DFT results

Formula & Symmetry & System & Method & Remark & Result & measured \\
\hline
trigonal MoWSTe$_3$ & No. 156 & neutral W interstitial, supercell of 24 atoms & rev-vdW-DF2 & - & calculated energy gap between occupied and unoccupied states 0.000 eV & - \\
zincblende SiGe & - & - & GFN1-xTB (tight binding) & - & Voigt–Reuss–Hill shear modulus 39.07 GPa; isotropic Young's modulus in the Voigt–Reuss–Hill (VRH) scheme 100.1 GPa; enthalpy of mixing ΔH$_{mix}$ with respect to pure Fd$\bar{3}$m germanium and Fd$\bar{3}$m silicon -50.40 meV per atom; Poisson's ratio ν$_H$ in the Hill approximation 0.281; longitudinal acoustic velocity (polycrystalline average) 5.962 km s⁻¹; polycrystalline transverse sound velocity 3.288 km s⁻¹ & - \\
orthorhombic Sn$_2$SSe & No. 38 & two-dimensional structure, thickness of 2 layers & rev-vdW-DF2 & doubtful & ionization potential (IP) 4.51 eV & - \\
BiSb$_3$Se$_2$Te$_4$ & - & neutral Sb-on-Se antisite defect (next to 1 Bi and 5 Sb) in a sheet, supercell of 20 atoms & LAK & doubtful: the moment doesn't fit the electron count, so bands are partly filled on this k-mesh & cell spin magnetic moment 0.892 Bohr magnetons; highest spin magnetic moment among all atomic sites 0.127 Bohr magnetons & - \\
rutile GeO2 & P42/mnm & (001) surface, 7.2 Å film & HSE06@PBE & - & ionization potential (IP) 8.43 eV & - \\
monoclinic HfO2 & P21/c & (001) surface, 10.5 Å film & PBE & doubtful: the cells may differ in a second way, such as a distortion that only some of them made, so their differences needn't come from the stated change & surface energy per unit area 1.38 J m⁻² & - \\
trigonal CuAuSb$_2$ & No. 164 & (10$\bar{1}$0) surface plane, film 11.1 angstroms in thickness & PBEsol+D3 & doubtful: it includes the strain energy of another functional's geometry & surface energy per unit area 1.02 J m⁻² & - \\
monoclinic NbYO$_4$ & - & - & r2SCAN & - & a-axis length 7.082 Å; unit cell dimension b 10.98 Å; c-axis lattice parameter 5.092 Å; ρ 5.528 g/cm³; mean distance to the closest neighbouring atom 1.952 Å; angle β between the conventional lattice vectors a and c 131.8 degrees & a = 7.645, b = 10.999, c = 5.317 Å (structure refinement by Weitzel & Schröcke, on the paper's own axes), density 5.52 g/cm³ \\